{"compound": "YInSe3", "space_group": "R-3", "system": "neutral In vacancy, 30-atom cell", "method": "LDA", "remark": "doubtful: the moment doesn't fit the electron count, so bands are partly filled on this k-mesh", "total magnetization of the cell [μB]": 2.015, "largest atomic spin magnetic moment [μB]": 0.293}
{"compound": "CrTiHfN3", "space_group": "P3m1", "system": "(11-20) surface, 7.7 Å film", "method": "HSE06", "remark": "not the ground state; doubtful: the cells may be in different spin or electronic states, so their differences needn't come from the stated change", "total magnetic moment per atom [μ_B/atom]": 0.6}
{"compound": "Y3AlN", "space_group": "Cmcm", "method": "MS-PBEl", "electronic DOS in a window of about ±0.4 eV centered on the Fermi energy [states/eV per atom]": 0.678}
{"compound": "WRh2Cu", "space_group": "I4/mmm", "method": "r²SCAN", "formation energy from the elements [eV/atom]": -0.2}
{"compound": "hexagonal Pd3In(0001) surface", "space_group": "P63/mmc", "system": "t_film = 9.1 Å", "method": "HSE12", "remark": "doubtful", "electronic DOS in a window of about ±0.2 eV centered on the Fermi energy [states/eV per atom]": 0.390}
{"compound": "TiSe", "space_group": "Pnma", "system": "(110) surface, 9.0 Å film", "method": "LDA", "work function φ [eV]": 4.2}
{"compound": "tetragonal MgC2(100) surface", "space_group": "P42/mnm", "system": "t_film = 15.7 Å", "method": "HISS", "computed minimum direct band gap [eV]": 4.391}
{"compound": "monoclinic ZrSnS4", "space_group": "C2/m", "system": "neutral interstitial O, supercell size: 36 atoms", "method": "DSH", "computed largest energy gap near the Fermi level [eV]": 2.094, "computed energy of the lowest unoccupied state relative to the highest occupied state [eV]": 2.094}
{"compound": "trigonal Pt3ZrTeSe7", "space_group": "P3m1", "system": "neutral Pt monovacancy (site 3 of 3), supercell size: 36 atoms", "method": "HSE06+D3(BJ)", "electronic DOS in a window of about ±0.4 eV centered on the Fermi energy [states/eV per atom]": 0.120}
{"compound": "monoclinic CaSc2Zn9(100) surface", "space_group": "C2/m", "system": "t_film = 8.5 Å", "method": "r²SCAN+D3(BJ)", "electronic DOS in a window of about ±0.2 eV centered on the Fermi energy [states/eV per atom]": 0.620}
{"compound": "cubic HfTaAl4", "space_group": "F-43m", "system": "Ti incorporated on the Hf sublattice, site fraction 1/4", "method": "MS0", "electronic DOS in a window of about ±0.4 eV centered on the Fermi energy [states/eV per atom]": 0.459}
{"compound": "trigonal TiSnPt2S8", "space_group": "P3m1", "system": "neutral Pt monovacancy (site 2 of 2), supercell size: 36 atoms", "method": "r²SCAN+rVV10", "average outward displacement of the defect's nearest neighbors [Å]": 0.097, "maximum change in position of a host atom [Å]": 0.305}
{"compound": "monoclinic CoPt3Ni2(100) surface", "space_group": "C2/m", "system": "t_film = 12.9 Å", "method": "optB86b-vdW", "electronic DOS in a window of about ±0.2 eV centered on the Fermi energy [states/eV per atom]": 1.393, "spin polarisation of the electronic states near the Fermi level [%]": -60.03, "largest atomic spin magnetic moment [μB]": 1.893}
{"compound": "CsRbBr2F2", "space_group": "I4mm", "system": "(100) surface, 8.3 Å film", "method": "r²SCAN", "IP [eV]": 4.8}
{"compound": "monoclinic CuAlSSe(010) surface", "space_group": "Cc", "system": "t_film = 15.3 Å", "method": "HSE06", "γ_surf [J/m2]": 0.5}
{"compound": "monoclinic InNbO4", "system": "Ir incorporated on the Nb sublattice, site fraction 1/4", "method": "r²SCAN+D3(BJ)-ATM", "total magnetization of the cell [μB]": 2, "largest atomic spin magnetic moment [μB]": 0.922}
{"compound": "orthorhombic LaAlO3", "space_group": "Imma", "method": "PBE0", "computed largest energy gap near the Fermi level [eV]": 5.967, "computed energy of the lowest unoccupied state relative to the highest occupied state [eV]": 5.967, "measured": "LaAlO3 (R-3c): band gap = 5.6 eV (single crystal, optical measurement)"}
{"compound": "rhombohedral ordered Sn0.1Si0.4Ge0.5", "space_group": "R3m", "system": "neutral interstitial Li, 30-atom cell, μi = μi(pure element)", "method": "HSE06", "remark": "doubtful: it includes the strain energy of another functional's geometry", "formation energy [eV]": 0.4}
{"compound": "tetragonal CaCoNiGe2", "space_group": "I-4m2", "method": "HISS", "electronic DOS in a window of about ±0.4 eV centered on the Fermi energy [states/eV per atom]": 0.330, "spin polarisation of the electronic states near the Fermi level [%]": 5.40, "largest atomic spin magnetic moment [μB]": 1.778}
{"compound": "trigonal Ta2Sn3S2Se8", "space_group": "P3m1", "system": "neutral Se monovacancy (site 6 of 8), 45-atom cell, μi = μi(pure element)", "method": "optB88-vdW", "remark": "doubtful: it includes the strain energy of another functional's geometry", "formation energy [eV]": 0.8}
{"compound": "rhombohedral Ta3Ti2C5", "space_group": "R-3m", "system": "neutral Ta monovacancy (site 2 of 2), supercell size: 40 atoms", "method": "r²SCAN", "average outward displacement of the defect's nearest neighbors [Å]": 0.043, "maximum change in position of a host atom [Å]": 0.087}
{"compound": "trigonal IrCo4Ag3", "space_group": "P3m1", "method": "BLYP", "electronic DOS in a window of about ±0.2 eV centered on the Fermi energy [states/eV per atom]": 0.798, "spin polarisation of the electronic states near the Fermi level [%]": -35.88, "largest atomic spin magnetic moment [μB]": 1.713}
{"compound": "Ti5Al", "space_group": "Cmmm", "method": "PET-MAD-S 1.6 (machine-learned potential)", "bulk modulus B0 [GPa]": 100}
{"compound": "In3AlGa2N5As", "space_group": "Cm", "method": "HSE06", "computed bandgap [eV]": 0.0}
{"compound": "β′-MoO3", "system": "Cu incorporated on the Mo sublattice (site 2 of 2), site fraction 1/8", "method": "mTASK", "computed largest energy gap near the Fermi level [eV]": 1.432, "computed energy of the lowest unoccupied state relative to the highest occupied state [eV]": 1.432, "measured": "undoped MoO3 (Pnma): band gap = 2.9 eV"}
{"compound": "bcc Ta", "system": "substitutional Cr impurity, site fraction 1/32", "method": "AM05", "electronic DOS in a window of about ±0.4 eV centered on the Fermi energy [states/eV per atom]": 1.278}
{"compound": "monoclinic In2Ge2O7", "system": "Rh incorporated on the Ge sublattice, site fraction 1/8", "method": "PBEsol", "remark": "doubtful", "computed largest energy gap near the Fermi level [eV]": 1.006, "measured": "undoped In2Ge2O7 (C2/m): band gap = 4.43 eV"}
{"compound": "monoclinic BaCaRu3O10", "space_group": "Cm", "method": "r²SCAN", "remark": "doubtful", "average distance between Ba and its 9 nearest neighbours [Å]": 2.804, "average distance between Ca and its 9 nearest neighbours [Å]": 2.717}
{"compound": "rhombohedral Bi3Te4", "space_group": "R-3m", "system": "isolated sheet, 2 layers thick", "method": "HSE06+D3(BJ)", "work function φ [eV]": 4.3}
{"compound": "orthorhombic Zr2Pt2AlBi", "space_group": "Fdd2", "system": "Au incorporated on the Pt sublattice, site fraction 1/8", "method": "HSE06", "remark": "doubtful: it includes the strain energy of another functional's geometry", "ΔE_sub [eV]": 2.5}
{"compound": "rhombohedral Yb3Pt4", "space_group": "R-3", "system": "Au incorporated on the Pt sublattice (site 1 of 3), site fraction 1/16", "method": "PET-OMat-S (machine-learned potential)", "ΔE_sub [eV]": 0.8}
{"compound": "Cs5Nb2S4Br9", "space_group": "Immm", "system": "neutral Nb vacancy, 40-atom cell", "method": "HSE06", "average outward displacement of the defect's nearest neighbors [Å]": 0.218, "maximum change in position of a host atom [Å]": 0.976}